First-principles data

At the rMS-RPBEl level, an Y dopant on a Mg site in post-perovskite MgGeO3 (1 in 6) shows a calculated widest gap near the Fermi level of 2.745 eV and a calculated gap between filled and empty levels of 0.000 eV. In the lab, undoped MgGeO3 (Pbca) shows an optical gap of 5.68 eV (polycrystal, 295 K, diffuse reflectance). At the SOGGA11 level, LaLuCu2O2Se2 (space group P4mm, No. 99) shows a calculated widest gap near the Fermi level of 1.202 eV and a calculated gap between filled and empty levels of 1.202 eV. According to HISS, TiVO4 (space group Pca21, No. 29) (remark: doubtful: the cells may differ in a second way, such as a distortion that only some of them made, so their differences needn't come from the stated change) has a calculated widest gap near the Fermi level of 3.684 eV and a calculated gap between filled and empty levels of 3.684 eV. At the HSE06 level, a neutral Na-site vacancy in NaAlH4 (space group I41/a, No. 88) (60-atom cell) shows a calculated widest gap near the Fermi level of 5.503 eV, a calculated gap between filled and empty levels of 0.000 eV, a net spin moment of the cell of 1 μB and a largest spin moment on one atom of 0.040 μB. At the HSE06 level, tetragonal perovskite PbTiO3 shows a calculated widest gap near the Fermi level of 2.981 eV and a calculated gap between filled and empty levels of 2.981 eV. According to DD-r²SCANH, a neutral Se self-interstitial in Pb3SSe2 (space group C2/c, No. 15) (36-atom cell) has a calculated widest gap near the Fermi level of 0.723 eV and a calculated gap between filled and empty levels of 0.723 eV. At the LDA level, an Au dopant on a Tl site in Cs2NaTlF6 (space group Fm-3m, No. 225) (1 in 4) shows a calculated widest gap near the Fermi level of 1.927 eV and a calculated gap between filled and empty levels of 0.702 eV. At the PBEsol level, a sheet of Sb2Se3 shows a calculated widest gap near the Fermi level of 1.014 eV and a calculated gap between filled and empty levels of 1.014 eV. According to evGW0@PBEsol, pyrochlore Ca2Ta2O7 has a calculated widest gap near the Fermi level of 4.555 eV and a calculated gap between filled and empty levels of 4.555 eV. At the HSE06 level, a neutral Lu-on-Sr antisite (site 1 of 3) in Sr3Lu4O9 (space group R3, No. 146) (32-atom cell) shows a calculated widest gap near the Fermi level of 4.337 eV and a calculated gap between filled and empty levels of 0.000 eV. At the M06-SX level, BaSn2O3 (space group Pnna, No. 52) shows a calculated widest gap near the Fermi level of 1.716 eV and a calculated gap between filled and empty levels of 1.716 eV. At the optPBE-vdW level, a neutral S-site vacancy in AlSBr (space group C2/m, No. 12) (36-atom cell) shows a calculated widest gap near the Fermi level of 2.442 eV and a calculated gap between filled and empty levels of 2.442 eV. According to LDA, a Cd dopant on a Zn site in NaZnSeH (space group R-3m, No. 166) (1 in 8) has a calculated widest gap near the Fermi level of 1.767 eV and a calculated gap between filled and empty levels of 1.767 eV. At the HSE06 level, a neutral Zn-site vacancy (site 2 of 3) in Cd3Zn3S2Se4 (space group Pm, No. 6) (24-atom cell) (remark: doubtful: the run may have ended in a false, metastable or unconverged electronic or spin state) shows a calculated widest gap near the Fermi level of 1.805 eV and a calculated gap between filled and empty levels of 0.000 eV. At the r²SCAN+D3(BJ)-ATM level, a W dopant on an Al site (4-fold site) in theta-Al2O3 (space group C2/m, No. 12) (1 in 12) shows a calculated widest gap near the Fermi level of 2.264 eV and a calculated gap between filled and empty levels of 1.274 eV. As measured, undoped Al2O3 (θ, C2/m) has a band gap of 7.4 eV. According to HSE06, CaHe2ZrF6 (space group Fm-3m, No. 225) has a calculated widest gap near the Fermi level of 9.248 eV and a calculated gap between filled and empty levels of 9.248 eV. At the LDA level, Sn4Ge2STe5 (space group P3m1, No. 156) shows a calculated widest gap near the Fermi level of 0.245 eV and a calculated gap between filled and empty levels of 0.245 eV. According to SOGGA, GaAl2N3 (space group C2/m, No. 12) has a calculated widest gap near the Fermi level of 2.797 eV and a calculated gap between filled and empty levels of 2.797 eV. Measurements on GaAl2N3 (alloy, P63mc) find a band gap of 4.87 eV (film, optical transmittance and reflectance). At the HSE03 level, alpha-Ga2O3 shows a calculated widest gap near the Fermi level of 4.253 eV and a calculated gap between filled and empty levels of 4.253 eV. Experiment gives it a band gap of 5.1 eV (α, corundum). At the HSE06 level, InGaP2 (space group R-3m) shows a calculated widest gap near the Fermi level of 0.634 eV and a calculated gap between filled and empty levels of 0.634 eV. When InGaP2 (alloy, F-43m) is measured, the band gap is 1.9 eV (295 K). According to DD-r²SCANH, a neutral S vacancy (site 2 of 6) in Mg3Pb5S8 (space group Amm2) (32-atom cell) has a calculated widest gap near the Fermi level of 1.290 eV and a calculated gap between filled and empty levels of 1.290 eV. According to rVV10, ordered MoS0.75Se0.5Te0.75 (space group Pm, No. 6) has a calculated widest gap near the Fermi level of 0.624 eV and a calculated gap between filled and empty levels of 0.624 eV. According to PBEsol, a neutral Al-on-Sc antisite (site 1 of 3) in ordered Sc0.5Al0.5N (space group P4mm, No. 99) (48-atom cell) has a calculated widest gap near the Fermi level of 0.212 eV and a calculated gap between filled and empty levels of 0.212 eV. According to HSE06, Cd substituting for Zn (site 2 of 2) in BeHgZn2Te4 (space group I-4) (1 in 10) has a calculated widest gap near the Fermi level of 1.949 eV and a calculated gap between filled and empty levels of 1.949 eV. According to HISS, a neutral Cl-site vacancy in a sheet of ZrBrCl (36-atom cell) has a calculated widest gap near the Fermi level of 0.875 eV, a calculated gap between filled and empty levels of 0.875 eV, a net spin moment of the cell of 1 μB and a largest spin moment on one atom of 0.530 μB. At the r²SCAN+D3(BJ) level, IrP2 (space group P21/c, No. 14) shows a calculated widest gap near the Fermi level of 0.769 eV and a calculated gap between filled and empty levels of 0.769 eV. Measurements on it find an optical gap of 1.0 eV (arsenopyrite, powder, 295 K, approximate, diffuse reflectance). According to r²SCAN+D3(BJ), a Si dopant on a Ge site (site 2 of 2) in HfGe3O8 (space group C2/m, No. 12) (1 in 9) has a calculated widest gap near the Fermi level of 2.965 eV and a calculated gap between filled and empty levels of 2.965 eV. At the HSE06 level, a neutral Ga-on-Ni antisite in AgNi2GaF8 (space group Cmmm) (24-atom cell) (remark: doubtful) shows a calculated widest gap near the Fermi level of 0.770 eV. According to r²SCAN, α-NiMoO4 (space group C2/m) has a calculated widest gap near the Fermi level of 2.311 eV and a calculated gap between filled and empty levels of 2.311 eV. Experiment gives it a band gap of 2.2 eV. According to r²SCAN+rVV10, PbFe2HfO6 (space group Amm2, No. 38) (remark: not the ground state; doubtful: it relaxed to a cell whose proportions differ from the given one's by over 8%) has a calculated widest gap near the Fermi level of 0.999 eV and a calculated gap between filled and empty levels of 0.999 eV. At the PBE0@PBE level, a sheet of ordered Sb2Se1.5Te1.5 shows a calculated widest gap near the Fermi level of 1.512 eV and a calculated gap between filled and empty levels of 1.512 eV. According to HSE06, RuAl2 (space group I4/mmm, No. 139) has a calculated widest gap near the Fermi level of 0.448 eV and a calculated gap between filled and empty levels of 0.448 eV. Measurements on RuAl2 (Fddd) find a band gap of 0.3 eV (polycrystal, 95% dense, Arrhenius fit of resistivity above 500 K).